GGA-PBEsol run on AgLiCdO2 (space group #12) finished: formation enthalpy = -0.88 eV/atom
PET-OMat-S (machine-learned potential) run on ordered BaGaAlSe2.5S1.5 (space group #1) finished: shear modulus (VRH average) = 14.43 GPa, modulus of elasticity (Hill average) = 36.51 GPa, highest Γ-point phonon frequency of the simulation cell = 439.9 cm-1, energy relative to the composition-weighted average of BaGaAlS4 and BaGaAlSe4 in their P4/nbm forms = 5.075 meV/atom, VRH Poisson's ratio = 0.265, longitudinal wave velocity of the polycrystalline aggregate = 3.388 km s⁻¹
r2SCAN+SOC run on KAgAsCl6 (space group C2) finished: formation enthalpy = -1.00 eV/atom
GGA-PBEsol run on HgGeF6 (space group #148) finished: elastic stiffness constant C33 = 49.78 GPa, elastic stiffness constant C44 = 20.01 GPa, VRH Poisson's ratio = 0.267, longitudinal wave velocity of the polycrystalline aggregate = 2.546 km s⁻¹, aggregate shear-wave velocity V_S = 1.435 km s⁻¹, Θ_D (elastic) = 198.1 K
r²SCAN run on nickel tungstate (space group #13), +2% biaxial strain in the (001) plane (remark: not the ground state; without LO-TO splitting) finished: maximum zone-center phonon frequency (no LO-TO splitting) = 862 cm-1 [measured: unstrained NiWO4 (wolframite, monoclinic P2/c): highest zone-centre phonon 890 cm⁻¹ (powder, Raman spectroscopy)]
AM05 run on ordered KNa0.5Li0.5Te0.5Se0.5 (space group #24) (remark: doubtful: it includes the strain energy of another functional's geometry) finished: formation enthalpy = -1.03 eV/atom
PET-OMat-S (machine-learned potential) run on ZnFeSb (space group #129) (remark: without LO-TO splitting) finished: maximum zone-center phonon frequency (no LO-TO splitting) = 261 cm-1
MACE-MPA-0 (machine-learned potential) run on Hf2NbC3 (space group P-3m1), +0.8% uniaxial strain along [0001] finished: volume per atom = 12.2 A^3/atom
LAK run on MoNbAl6 (space group #12) (remark: doubtful: it includes the strain energy of another functional's geometry) finished: formation enthalpy = -0.43 eV/atom
GGA-PBEsol run on ordered Mg0.5Cd0.5S0.25Se0.75 (space group #156), +2% biaxial strain in the (11-20) plane finished: calculated band gap E_g = 1.03 eV
GGA-PBEsol run on CoNiGe2 (space group Pmc21) finished: formation enthalpy = -0.35 eV/atom
LDA run on Y2NiZn (space group #123) finished: formation enthalpy = -0.38 eV/atom
optB86b-vdW run on Bi2Sc2AlN5 (space group #160) finished: density of states N(E) averaged over approximately E_F ± 0.2 eV = 0.152 states/eV per atom
PBEsol+D3(BJ) run on MgAgAuGeS4 (space group #82) finished: m_h* (harmonic average over directions) = 0.437 mₑ
HSEsol run on 2H delafossite cuprous aluminate finished: calculated min. direct gap = 3.868 eV
SevenNet-l3i5 (machine-learned potential) run on HfSi2GeO8 (space group #35) finished: volume per atom = 9.6 A^3/atom